1. monoclinic Mg4CaO5 (C2/m): HSE06 computed energy gap 6.1 eV
2. orthorhombic BaCO3 (Pmmn): r2SCAN+rVV10 average volume per atom 13 Å³/atom [expt.: BaCO3 (Pnma): volume 15.23 Å³/atom (298 K, diffraction)]
3. triclinic Hf6Lu2O15 (P1): r2SCANh computed energy gap 6.0 eV
4. MnCl3 (Fddd): r2SCAN heat of formation -1.3 eV atom⁻¹
5. cubic CoAgCs2Cl6 (Fm-3m): r2SCAN+rVV10 crystal density 4.33 g/cm³, energy relative to competing phases 27 meV/atom, cohesive energy Ec 3.26 eV atom⁻¹
6. cubic NbRb2SbO6 (Fm-3m): r2SCAN magnetization M 0.0 μB per atom
7. rhombohedral AuLiF6 (R-3): r2SCAN crystal density 5.43 g/cm³, energy relative to competing phases -121 meV/atom, cohesive energy Ec 2.92 eV atom⁻¹
8. triclinic Cu8B24S13 (P1): r2SCANh computed energy gap 1.8 eV
9. monoclinic KSbSeS (Cc): HSE06 computed minimum vertical gap between the valence and conduction bands 1.92 eV
10. Rb2NaTlCl6 (Fm-3m): G0W0 with spin-orbit coupling computed energy gap 4.6 eV
11. Ba4Fe2O7 (C2/m): r2SCAN+U crystal density 5.98 g/cm³, energy relative to competing phases 9 meV/atom
12. cubic CsPF6 (Pa-3): r2SCAN0 computed energy gap 11.5 eV
13. cubic ScAgCs2F6 (Fm-3m): r2SCAN computed energy gap 4.3 eV
14. orthorhombic FeSb2 (Pnnm): r2SCAN average volume per atom 21 Å³/atom [expt.: volume 20.32 Å³/atom (diffraction)]
15. triclinic Nb3LiBr4 (P-1): r2SCAN heat of formation -0.7 eV atom⁻¹
16. orthorhombic MnFeO4B (Pnma): r2SCAN+U crystal density 4.32 g/cm³, energy relative to competing phases 10 meV/atom
17. tetragonal CuAgB2S4 (I-4): r2SCAN average volume per atom 15 Å³/atom
18. VI2 (Pbcn): r2SCAN+rVV10 heat of formation -0.8 eV atom⁻¹ [expt.: VI2 (P-3m1): formation enthalpy -251.5 kJ/mol, or -0.8689 eV/atom (298 K)]
19. monoclinic AlNi2NaO6 (C2/m): PBEsol average volume per atom 11 Å³/atom
20. kesterite-type ZnCu2SiTe4: r2SCAN+rVV10 crystal density 5.80 g/cm³, energy relative to competing phases 6 meV/atom, cohesive energy Ec 3.31 eV atom⁻¹ [expt.: ZnCu2SiTe4 (tetragonal): density 5.795 g/cm³ (from X-ray cell)]
21. monoclinic ZrInF7 (P21): PBE crystal density 4.35 g/cm³, energy relative to competing phases 8 meV/atom, cohesive energy Ec 5.00 eV atom⁻¹
22. orthorhombic BaLiSb (Amm2): HSEsol average volume per atom 31 Å³/atom [expt.: BaLiSb (P63/mmc): volume 31.22 Å³/atom (293 K, diffraction)]
23. CdVF4 (I41md): HSE06 computed minimum vertical gap between the valence and conduction bands 1.36 eV
24. tetragonal Co2TiSc2 (I4/mmm): PBE heat of formation -0.3 eV atom⁻¹
25. monoclinic ZrLi2O3 (C2/c): r2SCAN magnetization M 0.0 μB per atom
26. tetragonal Al2Ir4MnTi (P4/mmm): r2SCAN+rVV10 heat of formation -0.9 eV atom⁻¹
27. orthorhombic MnK2S2 (Ibam): HSE06 heat of formation -1.3 eV atom⁻¹
28. MgMoN2 (P63/mmc): r2SCAN crystal density 6.38 g/cm³, energy relative to competing phases -217 meV/atom, cohesive energy Ec 5.30 eV atom⁻¹
29. tetragonal Ga2Os4VTa (P4/mmm): PBE magnetization M 0.0 μB per atom
30. hexagonal ZnIr2Cr (P63/mmc): r2SCAN magnetization M 0.0 μB per atom
31. cubic TlBF4 (F-43m): HSE06 magnetization M 0.0 μB per atom
32. tetragonal Fe3Ba2O6Te (I4/mmm): r2SCAN average volume per atom 21 Å³/atom